[r2SCAN meta-GGA] Nb3WMo4 [P4/mmm]: length of lattice vector a = 3.201 angstrom, cell parameter along the c axis = 12.84 angstrom, density = 10.68 g/cc, average nearest-neighbour interatomic distance = 2.765 angstrom
[HSE06 hybrid DFT] Mg3VO4 [P2/c], -2.4% biaxial strain in the (100) plane: length of lattice vector a = 5.237 angstrom, lattice parameter b = 5.841 angstrom, cell parameter along the c axis = 5.028 angstrom, density = 4.282 g/cc, average nearest-neighbour interatomic distance = 2.063 angstrom, shortest Mg–neighbor distance in the first coordination shell = 2.043 angstrom
[r2SCAN meta-GGA] Ti-Rh-Cu-Ga compound TiRhCuGa [#216], (111) in-plane biaxial strain of +1.2%: length of lattice vector a = 6.073 angstrom, density = 8.428 g/cc, average nearest-neighbour interatomic distance = 2.579 angstrom, shortest Ga–neighbor distance in the first coordination shell = 2.568 angstrom, distance from Ga to its farthest first-shell neighbor = 2.650 angstrom, strain along the (111) plane normal = -0.958 %
[r2SCAN+rVV10] ZrW2S5Se [#8], at 6 GPa: length of lattice vector a = 12.79 angstrom, lattice parameter b = 3.284 angstrom, cell parameter along the c axis = 8.180 angstrom, density = 7.068 g/cc, average nearest-neighbour interatomic distance = 2.435 angstrom, shortest Zr–neighbor distance in the first coordination shell = 2.441 angstrom
[r2SCAN meta-GGA] Co-In compound CoIn [#221]: length of lattice vector a = 3.108 angstrom, density = 9.606 g/cc, average nearest-neighbour interatomic distance = 2.692 angstrom
[r2SCAN meta-GGA] ordered WSi0.75Ge1.25 [#44], at 15 GPa: length of lattice vector a = 4.541 angstrom, lattice parameter b = 9.082 angstrom, cell parameter along the c axis = 7.884 angstrom, density = 12.08 g/cc, average nearest-neighbour interatomic distance = 2.585 angstrom, shortest Ge–neighbor distance in the first coordination shell = 2.575 angstrom
[HSE06 hybrid DFT] SrCaMgAsSb [#36]: length of lattice vector a = 4.499 angstrom, lattice parameter b = 17.16 angstrom, cell parameter along the c axis = 7.677 angstrom, density = 3.909 g/cc, average nearest-neighbour interatomic distance = 2.865 angstrom, mean bond length at the Mg site for 4-fold coordination = 2.790 angstrom
[r2SCAN meta-GGA] Y-Zr-Ir-Al compound YZrIr2Al [#119], under uniaxial strain of +1.2% in the [001] direction: length of lattice vector a = 4.110 angstrom, cell parameter along the c axis = 11.79 angstrom, density = 9.859 g/cc, average nearest-neighbour interatomic distance = 2.733 angstrom, shortest Al–neighbor distance in the first coordination shell = 2.633 angstrom, distance from Al to its farthest first-shell neighbor = 2.906 angstrom
[r2SCAN meta-GGA] In3GaSbAs3 [#38], (100) in-plane biaxial strain of +3.6%: length of lattice vector a = 4.244 angstrom, lattice parameter b = 8.944 angstrom, cell parameter along the c axis = 12.67 angstrom, density = 5.251 g/cc, average nearest-neighbour interatomic distance = 2.626 angstrom, shortest In–neighbor distance in the first coordination shell = 2.668 angstrom
[r2SCAN+D3(BJ)] Te2Se [#160], at 1.5 GPa: length of lattice vector a = 4.021 angstrom, cell parameter along the c axis = 18.89 angstrom, density = 6.295 g/cc, average nearest-neighbour interatomic distance = 2.882 angstrom, shortest Te–neighbor distance in the first coordination shell = 2.830 angstrom, distance from Te to its farthest first-shell neighbor = 2.986 angstrom
[HSE06 hybrid DFT] Ag2SiSe3 [#14], under uniaxial strain of -1.2% in the [010] direction: length of lattice vector a = 6.972 angstrom, lattice parameter b = 6.918 angstrom, cell parameter along the c axis = 14.00 angstrom, density = 5.354 g/cc, average nearest-neighbour interatomic distance = 2.401 angstrom, shortest Si–neighbor distance in the first coordination shell = 2.242 angstrom
[r2SCAN meta-GGA] Ba3Sc2Cu2O5S2 [#139], under uniaxial strain of -0.75% in the [001] direction: length of lattice vector a = 4.144 angstrom, cell parameter along the c axis = 27.05 angstrom, density = 5.527 g/cc, average nearest-neighbour interatomic distance = 2.309 angstrom, shortest Sc–neighbor distance in the first coordination shell = 1.979 angstrom, distance from Sc to its farthest first-shell neighbor = 2.090 angstrom; vs measured: unstrained Ba3Sc2Cu2O5S2 (I4/mmm): a = 4.145, c = 27.124 Å (synchrotron powder XRD)
[r2SCAN meta-GGA] SnGe5 (tin germanide) [#115]: length of lattice vector a = 4.122 angstrom, cell parameter along the c axis = 17.51 angstrom, density = 5.380 g/cc, average nearest-neighbour interatomic distance = 2.514 angstrom
[r2SCAN meta-GGA] KRb3AuICl2 [#6]: length of lattice vector a = 8.327 angstrom, lattice parameter b = 4.790 angstrom, cell parameter along the c axis = 8.449 angstrom, density = 3.608 g/cc, average nearest-neighbour interatomic distance = 3.323 angstrom, lattice angle β of the conventional cell = 109.5 degrees
[HSE06 hybrid DFT] Ag3InAl2Se6 [I-4]: length of lattice vector a = 6.061 angstrom, cell parameter along the c axis = 33.88 angstrom, density = 5.156 g/cc, average nearest-neighbour interatomic distance = 2.486 angstrom, mean bond length at the Ag site for 4-fold coordination = 2.676 angstrom
[r2SCAN meta-GGA] TiPdNiAl [F-43m]: length of lattice vector a = 6.046 angstrom, density = 7.213 g/cc, average nearest-neighbour interatomic distance = 2.618 angstrom
[r2SCAN+D3(BJ)] HfSSe [#156], at 6 GPa: length of lattice vector a = 3.604 angstrom, cell parameter along the c axis = 22.49 angstrom, density = 7.602 g/cc, average nearest-neighbour interatomic distance = 2.559 angstrom, shortest S–neighbor distance in the first coordination shell = 2.507 angstrom, distance from S to its farthest first-shell neighbor = 2.520 angstrom
[r2SCAN meta-GGA] SrCdCu4O6 (strontium cadmium copper oxide) [#25], (001) in-plane biaxial strain of +2.4%: length of lattice vector a = 4.058 angstrom, lattice parameter b = 11.01 angstrom, cell parameter along the c axis = 3.439 angstrom, density = 5.948 g/cc, average nearest-neighbour interatomic distance = 1.981 angstrom, shortest Cd–neighbor distance in the first coordination shell = 2.243 angstrom
[r2SCAN meta-GGA] fluorite-type CoSi2 [Fm-3m]: length of lattice vector a = 5.312 angstrom, density = 5.100 g/cc, average nearest-neighbour interatomic distance = 2.300 angstrom, mean bond length at the Co site for 8-fold coordination = 2.300 angstrom; vs measured: a = 5.363 Å (CaF2 type), density = 4.95 g/cm³ (cubic)
[r2SCAN meta-GGA] LaIn2BiTe4 (lanthanum indium bismuth telluride) [#10]: length of lattice vector a = 7.973 angstrom, lattice parameter b = 4.591 angstrom, cell parameter along the c axis = 8.277 angstrom, density = 6.294 g/cc, average nearest-neighbour interatomic distance = 3.252 angstrom, lattice angle β of the conventional cell = 108.7 degrees
[GGA-PBEsol] LaNiPdAs2 (lanthanum nickel palladium arsenide) [#119], (110) in-plane biaxial strain of +1%: length of lattice vector a = 4.197 angstrom, cell parameter along the c axis = 10.28 angstrom, density = 8.325 g/cc, average nearest-neighbour interatomic distance = 2.604 angstrom, shortest Pd–neighbor distance in the first coordination shell = 2.452 angstrom, distance from Pd to its farthest first-shell neighbor = 2.452 angstrom
[r2SCAN meta-GGA] Zr2Ti3VO2 (zirconium titanium vanadium oxide) [#44], under uniaxial strain of -3.6% in the [010] direction: length of lattice vector a = 4.652 angstrom, lattice parameter b = 5.751 angstrom, cell parameter along the c axis = 8.425 angstrom, density = 6.026 g/cc, average nearest-neighbour interatomic distance = 2.125 angstrom, shortest Zr–neighbor distance in the first coordination shell = 2.326 angstrom
[HSE06 hybrid DFT] wurtz-stannite Ag2CdSiS4: length of lattice vector a = 7.696 angstrom, lattice parameter b = 7.078 angstrom, cell parameter along the c axis = 6.613 angstrom, density = 4.467 g/cc, average nearest-neighbour interatomic distance = 2.286 angstrom, shortest Si–neighbor distance in the first coordination shell = 2.127 angstrom; vs measured: a = 7.957 Å (single crystal, 294 K, single-crystal X-ray diffraction, on the paper's own axes)
[r2SCAN meta-GGA] Pt-Ag-Cu compound PtAgCu2 [#65]: length of lattice vector a = 5.666 angstrom, lattice parameter b = 6.872 angstrom, cell parameter along the c axis = 2.833 angstrom, density = 12.95 g/cc, average nearest-neighbour interatomic distance = 2.639 angstrom